Computed values

r2SCAN+rVV10 gives B2 cesium chloride an E_coh of 3.39 eV/atom. When CsCl (Pm-3m) is measured, the cohesive energy is 648 kJ/mol (heats of formation). r²SCAN predicts that tolbachite (copper(II) chloride) has a mean atomic volume of 23 A^3/atom. Measurements on it find a volume of 21.92 Å³/atom (diffraction). r²SCAN predicts that L12 NbRh3 has a polycrystalline shear modulus G of 158 GPa, a polycrystalline elastic modulus E of 398 GPa, an elastic tensor component C11 of 431 GPa, an elastic tensor component C12 of 194 GPa, an elastic tensor component C13 of 194 GPa and an elastic tensor component C33 of 431 GPa. rev-vdW-DF2 gives orthorhombic cadmium stannate (Pbam, #55) a mean atomic volume of 13 A^3/atom. In experiments on it, the volume is 12.51 Å³/atom (diffraction). DD-r2SCANH gives tetragonal CsAuBr3 perovskite (I4/mmm, #139) (structure relaxed with r2SCAN+rVV10) (remark: without spin–orbit coupling, which may invert its bands) a calculated energy band gap of 0.7 eV. Experimentally, it has a band gap of 1.6 eV. r²SCAN gives antifluorite magnesium germanide (Fm-3m, #225) an εs of 19. Experiment gives Mg2Ge (Fm-3m) a static permittivity of 21.7. PBE0 predicts that C11b tungsten disilicide has a polycrystalline shear modulus G of 219 GPa, a polycrystalline elastic modulus E of 506 GPa, a Poisson's ratio of a randomly oriented polycrystal of 0.156, an elastic tensor component C11 of 478 GPa, an elastic tensor component C12 of 125 GPa and an elastic tensor component C13 of 99.9 GPa. Experimentally, it has a shear modulus of 204 GPa, a Young's modulus of 467.9 GPa, a Poisson's ratio of 0.15 (single crystal, ultrasonic pulse echo at room temperature), a C11 of 442.8 GPa, a C12 of 121.7 GPa and a C13 of 81 GPa. revPBE predicts that tetragonal BTO has a unit cell dimension a of 3.992 Å and a cell length c of 4.346 Å. Experiment gives it a = 3.98, c = 4.01 Å (tetragonal perovskite, 298 K). SCAN predicts that LaPd2As2 (I4/mmm) has a mean atomic volume of 19 A^3/atom. HSE predicts that orthorhombic SiSe2 (Ibam) has a unit cell dimension a of 6.637 Å, a lattice parameter b of 11.359 Å and a cell length c of 5.890 Å. Experiment gives SiSe2 (Ibam) a = 5.998 Å (structure determination, on the paper's own axes). MS2 gives orthorhombic LaAu (Pnma, #62) a heat of formation of -0.8 eV/atom. HSE gives marcasite-type OsP2 (Pnnm) a heat of formation of -0.7 eV/atom. Measurements on it find a formation enthalpy of -31.5 kcal/mol (298 K). RPBE predicts that tetragonal BaNd2CuO5 (P4/mbm, #127) has an εs of 32. Measurements on it find a static permittivity of 17.6 (ceramic, microwave frequency). PBE0 predicts that tetragonal diiron boride has a spin magnetic moment of Fe of 2.75 μB. When it is measured, the ordered moment is 1.9 μB (tetragonal CuAl2-type, for Fe). PBE0 gives hexagonal zirconium trichloride (P63/mcm, #193) a heat of formation of -2.0 eV/atom. Experiment gives ZrCl3 (phase not stated) a formation enthalpy of -179 kcal/mol (single crystal, 298.15 K). HSE06+D3 predicts that geversite (platinum diantimonide) has a unit cell dimension a of 6.370 Å. As measured, it has a = 6.44 Å (pyrite type). r²SCAN predicts that 3R-cuprous aluminate has a heat of formation of -2.3 eV/atom. revTPSS gives AgBiP2S6 (P-1) (remark: it relaxed far from the starting structure) a heat of formation of -0.3 eV/atom. vdW-DF2 predicts that wulfenite (lead molybdate) (I41/a, #88) has an incompressibility of 65 GPa. As measured, it has a bulk modulus of 64 GPa (scheelite, 298 K, isothermal, K' fixed at 4, high-pressure X-ray diffraction). vdW-DF-cx predicts that orthorhombic Ba3Tb2P4S16 (Pbcn, #60) has a heat of formation of -1.3 eV/atom. vdW-DF-cx gives zinc selenide an incompressibility of 62 GPa. When it is measured, the bulk modulus is 62.4 GPa. SCAN predicts that monoclinic Ba2CuTeO6 (C2/m, #12) has a calculated smallest direct gap of 1.43 eV. MS2 predicts that L12 scandium trialuminide (Pm-3m, #221) has a polycrystalline shear modulus G of 72.0 GPa, a polycrystalline elastic modulus E of 171 GPa, a Poisson's ratio of a randomly oriented polycrystal of 0.191, an elastic tensor component C11 of 193 GPa, an elastic tensor component C12 of 42.1 GPa and an elastic tensor component C13 of 42.1 GPa. Measurements on it find a shear modulus of 68 GPa (L1_2, 298 K), a Young's modulus of 164.2 GPa (polycrystal, ultrasonic pulse echo) and a Poisson's ratio of 0.22 (L1_2, 298 K). r2SCAN+D3 gives phenacite-type lithium tungstate a heat of formation of -2.4 eV/atom. When Li2WO4 (R-3) is measured, the formation enthalpy is -1603 kJ/mol, or -2.373 eV/atom. SCAN gives LiZnN (F-43m) a mean atomic volume of 10 A^3/atom. In experiments on it, the volume is 9.67 Å³/atom (diffraction). r2SCAN0 predicts that γ-cesium lead triiodide (Pnma, #62) (structure relaxed with r2SCAN+rVV10) has a calculated energy band gap of 3.1 eV. PBE+D3 gives stannite-type CZTSe (remark: without LO-TO splitting) a highest phonon wavenumber at q = 0 (without LO–TO splitting) of 225 cm⁻¹. In experiments on Cu2ZnSnSe4 (I-4), the highest zone-centre phonon is 236 cm⁻¹ (powder, Raman). BLYP gives CaC2-type lutetium dicarbide (I4/mmm, #139) a unit cell dimension a of 3.645 Å and a cell length c of 6.082 Å. Experimentally, it has a = 3.563, c = 5.964 Å (diffraction). r²SCAN gives wurtzite zinc sulphide (P63mc, #186) an elastic tensor component C33 of 150 GPa, an elastic tensor component C44 of 29.3 GPa and an elastic tensor component C66 of 34.1 GPa. Experiment gives it a C33 of 140 GPa (single crystal, ultrasonic), a C44 of 28.6 GPa and a C66 of 32.4 GPa. r2SCAN0 gives orthorhombic BaHo2ZnO5 (Pnma, #62) a heat of formation of -3.2 eV/atom. revPBE gives alpha-lithium oxide a mean atomic volume of 9 A^3/atom. Experimentally, it has a volume of 8.26 Å³/atom (diffraction). BLYP predicts that perovskite RbMnF3 (Pm-3m) has a spin magnetic moment of Mn of 4.19 μB.